Measurements on CdS (P63mc) find a bulk modulus of 62 GPa. With DFT-PBEsol, we obtain for hawleyite (cadmium monosulfide) a bulk modulus of 61 GPa.
With PET-OMAD-S (machine-learned potential), we obtain for ordered AlAs₀.₅P₀.₅ in P-4m2, no. 115 a bulk modulus of 76 GPa.
Calculations on CaCd in Pm-3m, no. 221 (at the lattice parameters of SrCd) with MACE-MPA-0 (machine-learned potential) yield a bulk modulus of 13 GPa.
As measured, unstrained Sn (diamond cubic (alpha), Fd-3m) has a bulk modulus of 43 GPa. Calculations on gray tin (elemental tin) (+0.75% equibiaxial strain in (110)) with DFT-PBEsol yield a bulk modulus of 40 GPa.
When LaSe (Fm-3m) is measured, the bulk modulus is 74 GPa (powder, synchrotron X-ray diffraction in a diamond anvil cell). Calculations on rocksalt lanthanum monoselenide in Fm-3m, no. 225 with DFT-PBEsol yield a bulk modulus of 78 GPa.
With DFT-PBEsol, we obtain for MoSiC₂ in P6₃mc, no. 186 a bulk modulus of 224 GPa.
With MACE-MPA-0 (machine-learned potential), we obtain for Ru2GeSi in P4/mmm a bulk modulus of 286 GPa.
Calculations on AlB₃N₄ in P-43m, no. 215 with DFT-PBEsol yield a bulk modulus of 316 GPa.
Calculations on ordered Sc₀.₅In₀.₅N in P3m1, no. 156 with DFT-PBEsol yield a bulk modulus of 139 GPa.
Measurements on PbMoO4 (I41/a) find a bulk modulus of 70.71 GPa (298 K, adiabatic, Hill average from single-crystal elastic constants, ultrasonic pulse). Calculations on wulfenite (PbMoO4) in I41/a with DFT-PBEsol yield a bulk modulus of 75 GPa.
When ZnO (hexagonal, P63mc) is measured, the bulk modulus is 143 GPa (polycrystal, 293 K). Calculations on ZnO in F-43m with DFT-PBEsol yield a bulk modulus of 145 GPa.
With PET-MAD-S 1.6 (machine-learned potential), we obtain for VNbCN in P3m1, no. 156 a bulk modulus of 267 GPa.
Calculations on L12 TaCo₃ in Pm-3m, no. 221 with DFT-PBEsol yield a bulk modulus of 274 GPa.
In experiments on SiO2 (P41212), the bulk modulus is 11.5 GPa (single crystal, X-ray diffraction under pressure). Calculations on alpha-cristobalite SiO2 in P41212 (at 6 GPa) with PET-OMAD-S (machine-learned potential) yield a bulk modulus of 46 GPa.
When SrSe (Fm-3m) is measured, the bulk modulus is 45.2 GPa (powder). Calculations on rocksalt strontium monoselenide with PET-OMAD-S (machine-learned potential) yield a bulk modulus of 41 GPa.
Calculations on GaAlN2 in R3m (+0.8% biaxial strain in the (0001) plane) with DFT-PBEsol yield a bulk modulus of 185 GPa.
Calculations on TiTaMoAl₅ in P4/mmm, no. 123 with PET-OMAD-S (machine-learned potential) yield a bulk modulus of 127 GPa.
Calculations on C15 LaPt2 in Fd-3m with PET-MAD-S 1.6 (machine-learned potential) yield a bulk modulus of 128 GPa.
Experimentally, unstrained AlAs (cubic, F-43m) has a bulk modulus of 78 GPa. Calculations on zincblende aluminium arsenide (+1.5% [111] uniaxial strain) with DFT-PBEsol yield a bulk modulus of 70 GPa.
With PET-OMAD-S (machine-learned potential), we obtain for ordered In₀.₇₅Al₀.₂₅P in P3m1, no. 156 a bulk modulus of 69 GPa.
With DFT-PBEsol, we obtain for half-Heusler MgAuSn a bulk modulus of 78 GPa.
With PET-OMAD-S (machine-learned potential), we obtain for L12 Pt₃Sn a bulk modulus of 205 GPa.
With PET-OMAD-S (machine-learned potential), we obtain for perovskite-type YRh₃B in Pm-3m, no. 221 a bulk modulus of 187 GPa.
Calculations on TiSiC₂ in P-4m2, no. 115 with PET-OMAD-S (machine-learned potential) yield a bulk modulus of 185 GPa.